high-pressure clinoenstatite (magnesium metasilicate) (biaxial ε_∥ = +1%, (100) plane) was studied in DD-RSH-CAM, where its calculated smallest direct gap equals 8.985 eV and its median energy of the optical transitions equals 17.26 eV. Experimentally, unstrained MgSiO3 (enstatite, Pbca) has a band gap of 8.8 eV (300 K, normal-incidence specular reflectance).
rhombohedral Cd5Te7Zn2 (R3m) was studied in MACE-MPA-0 (machine-learned potential), where its bulk modulus equals 36 GPa.
Within r²SCAN, tetragonal NbRu3Ta2 (P4/mmm) (at p = 20 GPa) is found to have a density of states within about 0.2 eV of the Fermi level of 0.698 states/eV per atom.
tetragonal BiSbSc2Ti2 (I4mm) was studied in vdW-DF3-opt2 (remark: doubtful: it includes the strain energy of another functional's geometry), where its formation energy equals -0.58 eV/atom.
Within GGA-PBEsol, rhombohedral CuF6Pb (R-3) is found to have a calculated band gap of 0.00 eV.
orthorhombic CSiSn3 (Ima2) (at p = 1 GPa) was studied in r²SCAN (remark: doubtful), where its density of states within about 0.2 eV of the Fermi level equals 0.286 states/eV per atom.
rhombohedral AlAsIn4P4 (R3m) was studied in GGA-PBEsol, where its volume equals 24.9 Å³/atom.
triclinic Cu3Na3P2S6Se2 (P1) was studied in r²SCAN, where its volume equals 20.9 Å³/atom.
Al2TeO6 (P-31m) (-1.5% biaxial strain in the (11-20) plane) was studied in HSE, where its strain normal to the (11-20) plane equals 0.981 %.
Within r2SCAN+D3(BJ), trigonal Hf2S5SeSn (P3m1) is found to have an onset of strong absorption (10 per μm) of 2.179 eV, a reflectance at 589 nm of 33.57 %, a refractive index at 589 nm of 3.725, a refractive index at 193 nm of 2.447 and an extinction coefficient at 193 nm of 1.769.
YAlTa2O8 (P2) was studied in MACE-MPA-0 (machine-learned potential), where its formation energy equals -3.20 eV/atom.
Within GAM, hexagonal Co3Mn (P63/mmc) is found to have a magnetic moment of 2.25 μB/atom. Experiment gives Co0.75Mn0.25 (alloy, Fm-3m) a saturation moment per atom of 0.5 μB (magnetisation).
tetragonal CrCuGa2Ir2Ti2 (P-4m2) was studied in SevenNet-l3i5 (machine-learned potential), where its elastic constant C44 equals 75.15 GPa, its Poisson's ratio (Hill average) equals 0.426, its longitudinal speed of sound in a polycrystal equals 4.584 km/s, its transverse speed of sound in a polycrystal equals 1.643 km/s and its elastic Debye temperature equals 230.4 K.
Within r2SCAN+D3(BJ), orthorhombic carbon dioxide (Pbcn) (at p = 1.5 GPa) (remark: doubtful: two programs disagree under rVV10) is found to have a hole mass (harmonic mean over directions) of 2.609 m_e.
Hf2SnS4Se2 (P3m1) (+1.5% biaxial strain in the (0001) plane, other dimensions held) was studied in r2SCANh, where its calculated smallest direct gap equals 2.260 eV and its median energy of the optical transitions equals 5.792 eV.
Within HSE, monoclinic InSbTe2 (C2/m) (at p = 1 GPa) is found to have a calculated band gap of 0.64 eV.
Within r2SCAN+rVV10, cubic GaMn2Nb (Fm-3m) is found to have a volume of 14.8 Å³/atom.
Within r2SCAN+D3(BJ), monoclinic C18H10Cl2N2O4 (P21/c) is found to have a volume of 10.0 Å³/atom. In the lab, it shows a volume of 10.73 Å³/atom (305 K, diffraction).
tetragonal BeCdGe2P4 (I-4) was studied in r²SCAN, where its formation energy equals -0.21 eV/atom.
Within GGA-PBEsol, Li4Si2S5O (Cm) is found to have a formation energy of -1.21 eV/atom.
AmOCl (P4/nmm) (+0.75% uniaxial strain along [110]) was studied in HSE, where its volume equals 18.4 Å³/atom. When unstrained AmOCl (P4/nmm) is measured, the volume is 18.08 Å³/atom (diffraction).
Within HSE, trigonal BaPb2Te3 (P-3m1) ((0001) in-plane biaxial strain of +1%, no out-of-plane cell relaxation) is found to have a calculated smallest direct gap of 1.794 eV and a median energy of the optical transitions of 3.532 eV.
Within r²SCAN, tetragonal AlIrO4 (I41md) (at p = 2.5 GPa) is found to have a density of states within about 0.4 eV of the Fermi level of 0.299 states/eV per atom.
hexagonal Fe7Mo (P-6m2) was studied in r²SCAN (remark: doubtful: it relaxed to a cell whose proportions differ from the given one's by over 8%), where its lowest optical phonon at the zone centre (negative if imaginary) equals -102.8 cm⁻¹.
trigonal Ca2CdO3 (P-3m1) was studied in DFT-LDA, where its calculated smallest direct gap equals 2.668 eV.
cubic Cl6CsV (F-43m) was studied in HISS, where its bulk modulus equals 5 GPa.
Within r²SCAN, orthorhombic CdCu2GeS2Te2 (Fmm2) (uniaxial strain ∥ [001]: +0.75%) is found to have a calculated smallest direct gap of 0.211 eV.
orthorhombic Ag2GeTe3 (Cmc21) (biaxial ε_∥ = -1.5%, (100) plane) was studied in HSE, where its longest distance from Te to its first shell of neighbours equals 2.809 Å and its strain normal to the (100) plane equals 1.508 %.
orthorhombic AgAlScSn (Pmmm) was studied in r²SCAN, where its bulk modulus equals 86 GPa.
Within rev-vdW-DF2, trigonal CuGeO5Sc2 (P3m1) is found to have a magnetic moment of 0.06 μB/atom.
hexagonal NbRh2 (P63/mmc) was studied in SevenNet-l3i5 (machine-learned potential), where its formation energy equals -0.21 eV/atom.
Li2Au2SeS (C2/m) was studied in PBEsol+D3(BJ), where its calculated smallest direct gap equals 1.514 eV.